DFT results

PBEsol run on hexagonal La2O3 in P-3m1 finished: average volume per atom = 16.0 Å3/atom; vs experimental value: La2O3 (Ia-3): volume = 18.62 Å³/atom (diffraction)
PBE run on CoPtNi2Si4 in Pm, +0.8% uniaxial strain along [100] finished: longest Pt–neighbour distance in the first coordination sphere = 2.815 Å, average lateral strain = -0.309 %
PBEsol run on ordered InP0.5As0.5 in P-4m2, tetragonal (remark: without LO-TO splitting) finished: highest Γ-point phonon frequency = 293 cm⁻¹
rev-vdW-DF2 run on lead zirconium oxide in P4mm, tetragonal, fixed PbTiO3 cell finished: bulk elastic modulus = 215 GPa; vs experimental value: unstrained PbZrO3 (orthorhombic perovskite, Pbam): bulk modulus = 154 GPa
PBE run on GeZrO4 in P-4m2, tetragonal (remark: doubtful) finished: one-third of the trace of the high-frequency dielectric tensor = 6.136, n∞ (orientational average) = 2.477
PBEsol run on Cd3Cu5 in Pmm2 finished: mean density of states in a window of roughly ±0.2 eV centred on EF = 0.323 states/eV per atom
PET-OMAD-S (machine-learned potential) run on ScInAl2N4 in I-4 finished: arithmetic mean of the Voigt and Reuss shear moduli = 65.48 GPa, modulus of elasticity (Hill average) = 173.4 GPa, elastic constant C11 = 222.5 GPa, elastic constant C12 = 142.5 GPa, elastic constant C13 = 136.8 GPa, elastic constant C33 = 204.3 GPa
PBEsol run on Mo2VCsO8 in P-3m1, trigonal, at 8 gigapascals finished: net spin moment = 0.17 μB per atom
PBE run on HfO2 in P42/nmc, +2.25% biaxial strain in the (001) plane (remark: without LO-TO splitting) finished: highest Γ-point phonon frequency = 619 cm⁻¹; vs experimental value: unstrained HfO2 (monoclinic, P21/c): highest zone-centre phonon = 774 cm⁻¹ (highest Raman-active mode, Raman spectroscopy)
revTPSS run on ordered Hf0.5Zr0.5O2 in I4_1/a, tetragonal (remark: doubtful: it includes the strain energy of another functional's geometry) finished: energy difference ΔE with respect to the R-3m phase = -24.96 meV per atom
r²SCAN run on Ge3Sn in P21/m, +0.8% biaxial strain in the (001) plane finished: mean density of states in a window of roughly ±0.2 eV centred on EF = 0.083 states/eV per atom, energy relative to the unstrained structure = 1.056 meV per atom, mean in-plane stress (negative in compression) = 1.030 GPa
PBEsol run on caesium lead chloride in R3m, rhombohedral, biaxial ε∥ = -1%, (0001) plane finished: unit-cell edge length a = 7.858 Å, lattice parameter c = 9.933 Å, density ρ = 4.187 g/cm^3, mean NN distance = 2.980 Å, minimum first-shell coordination distance d_min of Cs = 3.682 Å, longest Cs–neighbour distance in the first coordination sphere = 4.352 Å; vs experimental value: unstrained CsPbCl3 (cubic perovskite, Pm-3m): density = 4.168 g/cm³ (323 K, X-ray density)